Computed values

## CsAgIn2Te4 (space group C2/c)
HSE06 results
calculated VBM–CBM gap: 1.6 eV

## double perovskite LiSr2ReO6 (space group I4/m)
Meep, on r²SCAN with the gap of HSE06 results
wire-grid PER at 248 nm: 28.6 dB
WGP transmittance at 248 nm: 45 %

## Al2(CN2)3 (space group R-3c), temperature: 300
HSE06 results
component of the lattice thermal conductivity tensor along c at 300 K (DFT-HSE06, BTE): 17.12 W/m-K

## LiYF4 (space group I41/a)
an optimally tuned hybrid (PBE-based) results
tuned short-range Fock exchange fraction α: 44.8 %
position variance ⟨r²⟩ − ⟨r⟩² of the tuning Wannier function: 0.59 Å²

## Hg2PoSe(0 0 1) (space group P2/m)
r²SCAN+rVV10 results
specific surface energy: 0.2 J/m2

## RaPo (space group Fm-3m), temperature: 600, bands: hse06, carriers: electrons, doping: 19
strained cells' stresses (r²SCAN+rVV10) results
P-wave modulus M as provided to AMSET: 48 GPa

## molybdenite (MoS2) (space group P63/mmc)
r²SCAN+rVV10 results
lattice thermal conductivity along the most conductive direction at 300 K (BTE, r2SCAN): 99.37 W/m-K
isotope effect P = κ_pure/κ_nat − 1 on the lattice thermal conductivity at 300 K in vdW-corrected r2SCAN: 19.8 %

## PdSe (space group P42/m), temperature: 300, grain: 50
Boltzmann equation in r²SCAN results
mean fractional phonon linewidth at T = 300 K from r²SCAN Boltzmann transport calculations: 0.60 %
fractional contribution of intermode tunnelling to κ_ph at T = 300 K from the phonon Boltzmann equation in r2SCAN: 1.82 %

## LuHO (space group F-43m)
HSE06 results
calculated VBM–CBM gap: 5.0 eV

## ScMoC2 (space group P63/mmc), spin-orbit: if heavy
anisotropic Eliashberg theory in r²SCAN results
T_c (anisotropic Eliashberg, r2SCAN, any SOC correction included): 48.9 K

## Mg5Al6O14 (space group C2/m), temperature: 300
r2SCAN results
lattice thermal conductivity along the most conductive direction at 300 K (BTE, r2SCAN): 26.47 W/m-K
isotropic average of the lattice thermal conductivity tensor at 300 K without isotopic disorder (phonon Boltzmann equation, r2SCAN meta-GGA): 17.86 W/m-K
fractional four-phonon contribution to the inverse lifetime of heat-carrying phonons at 300 K from Boltzmann transport theory at the r2SCAN level: 5.1 %
phonon MFP at 50% of cumulative κ_L at 300 K from the Boltzmann transport equation with r2SCAN: 40.4 nm
a-axis lattice thermal conductivity at 300 K (r2SCAN, phonon BTE): 14.26 W/m-K
lattice thermal conductivity along the b axis at 300 K (BTE, r2SCAN): 26.47 W/m-K

## Cu15Si4 (space group I-43d)
G0W0 from r²SCAN results
hot-electron lifetime at 2 eV (G0W0): 18.8 fs
inelastic mean free path (IMFP) of 2 eV electrons from G₀W₀: 8.3 nm
inelastic mean free path (IMFP) of 5 eV electrons from G₀W₀: 1.9 nm
G0W0 hole lifetime at 2 eV: 20.7 fs
inelastic scattering length of holes at 2 eV in the G0W0 approximation: 2.9 nm

## LaNiGa2 (space group C2/m)
anisotropic Eliashberg theory in r²SCAN results
anisotropic Eliashberg T_c (r2SCAN): 5.3 K

## CaGa2O4 (space group Pna21)
r²SCANh results
total (electronic + ionic) dielectric constant: 11
experimental value: CaGa2O4 (phase not stated): static permittivity = 10.6 (ceramic, microwave frequency, sintered at 1275 C)

## Fe2GeO5 (space group Imm2)
r²SCAN+U results
magnetic moment per atom: 0.0 Bohr magnetons per atom

## Na4CdP2 (space group Cc), start: r²SCAN, carriers: electrons
G0W0 from r²SCAN, with spin-orbit coupling where it matters, at 300 K results
conduction-band density of states mass from G₀W₀: 0.13 m_e

## MgHf2N3 (space group P-3m1), spin-orbit: if heavy
the Boltzmann equation for a metal (r²SCAN, scaled by Ziman's formula, with PBEsol's spin-orbit correction) results
phonon contribution to the resistivity at 77 K from Ziman's formula with the r2SCAN functional and any spin-orbit coupling (SOC) correction: 8.53 μΩ-cm

## Ti6Fe15Si7 (space group R-3)
r2SCAN results
bulk modulus: 250 GPa

## (NO)(B2F7) (space group P1)
HSE06 results
calculated VBM–CBM gap: 4.9 eV

## W3B5 (space group P-62m), spin-orbit: if heavy
Eliashberg theory (on r²SCAN's linear response, with PBEsol's spin-orbit correction) results
r2SCAN superconducting coherence length in the clean limit, including any spin-orbit correction: 144 nm
r2SCAN pairing gap variation over the Fermi surface, with spin-orbit correction if any: 69 %
λ_ep⟨(ħω)²⟩ in r²SCAN, including any correction for spin–orbit coupling: 1032 meV²

## orthorhombic NiGe
r2SCAN results
volume: 13 Å³/atom
experimental value: volume = 13.40 Å³/atom (diffraction)

## LiMoO3 (space group Cc)
r²SCAN+U results
heat of formation: -2.1 eV per atom

## double perovskite Bi2FeCrO6
Meep, on r²SCAN with the gap of HSE06 results
wire-grid PER at 248 nm: 14.8 dB
WGP transmittance at 248 nm: 55 %

## Cs2Ni2W3O12 (space group P213), temperature: 300
Boltzmann equation in r²SCAN+U results
mean phonon Γ/ω (r2SCAN+U, 300 K): 6.0 %
relative coherence contribution to the lattice thermal conductivity at 300 K (r2SCAN+U): 61 %